{"compound": "KNiInF6", "space_group": "P312", "method": "r²SCAN+U", "theoretical least direct gap [eV]": 4.91}
{"compound": "monoclinic BiCrO3", "method": "DFT-r2SCAN", "theoretical least direct gap [eV]": 1.88}
{"compound": "wolframite-type FeVO4", "method": "DFT-HSE06", "theoretical least direct gap [eV]": 2.99, "experimental value": "FeVO4 (P-1): optical gap = 2.1 eV"}
{"compound": "RbTaSe3", "space_group": "P63mc", "method": "DFT-HSE06", "theoretical least direct gap [eV]": 0.25, "theoretical band gap with spin-orbit coupling [eV]": 0.30}
{"compound": "LiHS", "space_group": "Pnma", "method": "DFT-HSE06", "theoretical least direct gap [eV]": 5.06}
{"compound": "ZrSnS3", "space_group": "Pnma", "method": "DFT-HSE06", "theoretical least direct gap [eV]": 1.52, "experimental value": "band gap = 1.16 eV (powder, optical measurement)"}
{"compound": "cubic K2SnCl6", "space_group": "Fm-3m", "method": "DFT-HSE06", "theoretical least direct gap [eV]": 3.72}
{"compound": "Cs3GaCl6", "space_group": "F-43m", "method": "DFT-r2SCAN", "theoretical least direct gap [eV]": 4.35}
{"compound": "Li2LuYO4", "space_group": "Pc", "method": "DFT-HSE06", "theoretical least direct gap [eV]": 6.07, "density [g/cm³]": 6.63}
{"compound": "Y2Ti2O4Se3", "space_group": "I4/mmm", "method": "DFT-HSE06", "theoretical least direct gap [eV]": 1.55, "density [g/cm³]": 5.05, "energy above competing phases [meV/atom]": 66}
{"compound": "CdCN2", "space_group": "R-3m", "method": "DFT-HSE06", "theoretical least direct gap [eV]": 3.75}
{"compound": "alpha-cristobalite GaPO4", "method": "DFT-HSE06", "theoretical least direct gap [eV]": 6.61, "density [g/cm³]": 3.07, "energy above competing phases [meV/atom]": -85, "experimental value": "density = 3.26 g/cm³ (orthorhombic (pseudotetragonal), metastable modification, X-ray density); GaPO4 (P3121): band gap = 7.1 eV"}
{"compound": "Rb2PdC2", "space_group": "P-3m1", "method": "DFT-HSE06", "theoretical least direct gap [eV]": 2.42, "experimental value": "smallest direct gap = 2.77 eV (powder, diffuse reflectance)"}
{"compound": "NaC4N3", "space_group": "R-3c", "method": "DFT-r2SCAN", "theoretical least direct gap [eV]": 3.99}
{"compound": "SbSeI", "space_group": "I41md", "method": "DFT-HSE06", "theoretical least direct gap [eV]": 2.08}
{"compound": "LiYF4", "space_group": "I41/a", "method": "DFT-HSE06", "theoretical least direct gap [eV]": 10.29, "density [g/cm³]": 3.97, "energy above competing phases [meV/atom]": -31, "experimental value": "band gap = 10.5 eV, density = 3.99 g/cm³ (scheelite, 300 K)"}